Computed values

Crystal; Space group; System; Method; Remark; Result; experimental value
Cu3AsTe4; I-42m; -2% uniaxial strain along [100]; PET-OMat-S (machine-learned potential); "metallic, and in good metals electrons carry most of the heat; the lattice part leaves out scattering by electrons, so may be too high"; "mean lattice thermal conductivity at 300 K 3.978 W/(m K); lattice thermal conductivity across the c axis at 300 K 4.291 W/(m K); lattice thermal conductivity along the c axis at 300 K 3.352 W/(m K); mean lattice thermal conductivity at 300 K with a single isotope of each element 4.032 W/(m K)"; unstrained Cu3AsTe4 (phase not stated): thermal conductivity = 5.9 W/(m K) (300 K)
Ag₂NiSn; P4/mmm, No. 123; constrained to the Cu₂NiSn lattice; r²SCAN; -; magnetic moment 0.00 μB/atom; -
NiPt; R-3m; +1.5% biaxial strain in the (10-10) plane; PBEsol; -; magnetic moment 0.49 μB/atom; unstrained Ni0.5Pt0.5 (alloy, Fm-3m): saturation moment per atom = 0.22 μB (average moment per atom)
Ba₃Lu₂O₆; I4/mmm, No. 139; constrained to the Ba₃In₂O₆ lattice; HSE06; -; calculated band gap 3.86 eV; -
YRhSi; P4/nmm, No. 129; -; r²SCAN; -; density of states within about 0.4 eV of the Fermi level 0.617 states/eV per atom; -
Ba2CuAu; P63/mmc; -; PBEsol; -; formation energy -0.35 eV/atom; -
SrMgGa₂; R3m, No. 160; -; PBEsol; -; "resistivity times mean free path, ρλ (in the basal plane) 23.47 10⁻¹⁶ Ω m²; resistivity times mean free path, ρλ (along c) 15.32 10⁻¹⁶ Ω m²; Poisson's ratio (Hill average) 0.259; longitudinal speed of sound in a polycrystal 3.935 km/s; transverse speed of sound in a polycrystal 2.243 km/s; elastic Debye temperature 252.5 K"; -
KSr₂AsO; P4/mmm, No. 123; -; rMS-RPBEl; -; electron effective mass 0.18 m_e; -
LaSc₂H₃At₆; Cm, No. 8; -; r2SCAN+D3(BJ); -; lowest optical phonon at the zone centre (negative if imaginary) 48.71 cm⁻¹; -
SrLaPd₂; P4/mmm, No. 123; -; PBEsol; -; volume 24.4 Å³/atom; -
HgZnCdSe3; Cc; -1% uniaxial strain along [010]; PET-OMat-S (machine-learned potential); -; volume 27.8 Å³/atom; -
Hf3Pt2SSe9; P3m1; +0.5% uniaxial strain along [1-100]; rVV10; -; lowest optical phonon at the zone centre (negative if imaginary) 12.78 cm⁻¹; -
LaAgMgIn4; P4/mmm; -; HSE06; -; formation energy -0.34 eV/atom; -
NaICl; P1; -; PBEsol; -; "transverse speed of sound in a polycrystal 1.198 km/s; elastic Debye temperature 126.5 K"; -
Al₃P₂As; P3m1, No. 156; +2.25% (0001) biaxial strain; ωB97X; -; calculated band gap 6.54 eV; -
Ti₂AlSi; P4/mmm, No. 123; -; PBEsol; -; volume 14.7 Å³/atom; -
CrNi₂Ag; P4/mmm, No. 123; -; HSE06; -; volume 12.3 Å³/atom; -
ordered Si₀.₅Ge₀.₂₅Sn₀.₂₅; Cm, No. 8; uniaxial [010] strain of -0.5%; r²SCAN; -; volume 24.9 Å³/atom; -
Tl₂Ga₂STe₃; P3m1, No. 156; -; PBEsol+D3(BJ); doubtful: it includes the strain energy of another functional's geometry; formation energy -0.11 eV/atom; -
CaAg2Te2; P-3m1; -; LDA (VWN); -; electron effective mass 0.09 m_e; -
Sr₅MgS₆; C2/m, No. 12; +2.4% uniaxial deformation along [010], cell otherwise fixed; PBEsol; -; calculated smallest direct gap 2.862 eV; -
SrAlGaTe₄; I222, No. 23; -; HSE06; -; calculated band gap 1.56 eV; -
AlB₃PNAs₂; Cm, No. 8; -; PET-MAD-S 1.6 (machine-learned potential); -; volume 12.7 Å³/atom; -
GaGe₂Sb; I4̄2d, No. 122; -; MACE-MPA-0 (machine-learned potential); -; lowest optical phonon at the zone centre (negative if imaginary) 45.00 cm⁻¹; -